Calculated properties

compound  space group  system  method  remark  result  experiment
tetragonal In<sub>2</sub>PSb  P-4m2  -  r2SCAN  -  bulk elastic modulus 53 GPa  -
orthorhombic Al<sub>4</sub>LiAu  Cccm  -  PET-OMat-S (machine-learned potential)  -  volume 16.5 Å³/atom  -
tetragonal Zn<sub>4</sub>Mn<sub>3</sub>W  P4/mmm  -  MACE-MPA-0 (machine-learned potential)  without LO-TO splitting  highest optical phonon frequency at Γ 249 1/cm  -
ZnGeBr<sub>5</sub>Cl  -  isolated sheet  LAK  -  computed band gap 2.24 eV  -
YbMn$_{2}$Sb$_{2}$  P-3m1  -  r2SCAN+rVV10  4f levels left out; 4f moments left out  largest local spin magnetic moment μ<sub>spin</sub> 4.206 μ_B  ordered moment 3.6 μB (trigonal CaAl2Si2-type, for Mn, neutron diffraction)
In3GaO6  R32  -  WC  -  computed band gap 0.90 eV  -
monoclinic Rh<sub>3</sub>Fe<sub>3</sub>AsP<sub>2</sub>  Pm  -  MACE-MPA-0 (machine-learned potential)  -  volume 13.1 Å³/atom  -
tetragonal Sn<sub>2</sub>NiAuSr  P4/nmm  -  PBE  -  magnetic moment 0.00 μB per atom  -